DFT results

With DFT-PBE, we obtain for rutile TiO2 (P42/mnm) (-2.4% uniaxial strain along [001], other dimensions held) (remark: doubtful) an electron effective mass of 0.82 m_e. In the lab, unstrained TiO2 (anatase, I41/amd) shows an electron mass of 1 m_e (single crystal).

With r2SCAN+D3(BJ), we obtain for wurtzite AlN (P63mc) a static dielectric constant ε_0 of 8.1. In the lab, AlN (P63mc) shows a static permittivity of 8.5 (2H).

Calculations on a sheet of InTe (-1% in-plane biaxial strain) with PBE0@PBE yield a calculated smallest direct gap of 2.852 eV.

With DFT-PBEsol, we obtain for HfZrO4 (P-4m2) (biaxial ε_∥ = +3%, (100) plane) a strain energy per atom of 15.93 meV atom⁻¹ and a ⟨σ_∥⟩ (tension positive) of 7.052 GPa.

With DFT-HSE06, we obtain for K2TaBiO6 (Fm-3m) a calculated bandgap of 2.14 eV.

With PET-OMAD-S (machine-learned potential), we obtain for cubic perovskite CsPbBr3 a volume per atom of 40.5 A^3/atom. As measured, it has a volume of 40.45 Å³/atom (diffraction).

Calculations on Na2MgZnAs2 (P-4m2) with PET-MAD-S 1.6 (machine-learned potential) (remark: without LO-TO splitting) yield an ω_max(Γ) of 312 cm-1.

Calculations on HgCdSe2 (P3m1) with DFT-r2SCAN yield a volume per atom of 29.3 A^3/atom.